Calculated properties

According to r2SCAN, Rb2GeCl4 (C2/m) has an atomic volume of 29.4 A^3/atom. At the r2SCAN+rVV10 level, Sn4H8N2S2 (C2/c) (+2% biaxial strain in the (001) plane) shows a conduction-band effective mass of 0.67 m0. At the PBEsol level, inverse spinel Mg2TiO4 (Imma) (+1.5% (001) biaxial strain) shows a cell parameter a of 6.017 Å, a unit cell dimension b of 6.050 Å, a lattice parameter c of 8.323 Å, a density of 3.518 g/cm^3, a mean NN distance of 1.974 Å and a shortest bond length from Ti to its first coordination sphere of 1.920 Å. In the lab, unstrained Mg2TiO4 (Fd-3m) shows a density of 3.52 g/cm³ (single crystal, synthetic octahedral crystals, specific gravity). At the r2SCAN level, TiAlN2 (Cm) shows an atomic volume of 10.5 A^3/atom. At the LDA level, Fe2Ga3 (P-3m1) shows an orbital part of the moment on the most strongly magnetic element of 0.064 μB, a νH of 0.291, a polycrystalline longitudinal sound velocity of 5.223 km/s, a polycrystalline transverse sound velocity of 2.836 km/s and a Debye temperature (elastic) of 395.3 K. According to rVV10, C6F6 (P2_1/c) has a G_VRH of 4.71 GPa, a polycrystalline Young's modulus (Hill) of 12.49 GPa and a νH of 0.325. According to PET-OMAD-S (machine-learned potential), Mg3SeTe2 (P-3m1) has a B0 of 53 GPa. According to rev-vdW-DF2, PdSnS4 (P2/m) has a cell parameter a of 5.309 Å, a unit cell dimension b of 3.646 Å, a lattice parameter c of 6.254 Å, a density of 4.848 g/cm^3, a mean NN distance of 2.444 Å and a β angle of the conventional unit cell of 90.87 degrees. According to PET-OMat-S (machine-learned potential), Ca2Zn2GeSn (P-6m2) has a B0 of 45 GPa. At the TASK level, Al4NPAs2 (P-4m2) shows a directional harmonic mean hole mass ⟨1/mh*⟩⁻¹ of 0.370 m0 and a median of the optical transition energies of 6.305 eV. At the SevenNet-l3i5 (machine-learned potential) level, Ca6IrO (P-31m) (remark: without LO-TO splitting) shows a highest optical phonon frequency at Γ of 302 1/cm. At the r2SCAN level, RhSn (P2_13) shows an atomic volume of 17.2 A^3/atom. In experiments on it, the volume is 16.92 Å³/atom (diffraction). According to rSCAN, Ta7Cu6 (R-3m) has a DOS near EF (about ±0.4 eV) of 0.729 states/eV per atom. According to WC, ZrScCu (P4/nmm) (fixed ZrTiCu cell) has a DOS near EF (about ±0.2 eV) of 1.185 states/eV per atom. According to HSE06, alpha-SrSiO3 (-1.5% (010) biaxial strain) has a calculated electronic band gap of 6.47 eV. According to r2SCAN, Mg4Pd3Cu (Cmmm) has an atomic volume of 15.6 A^3/atom.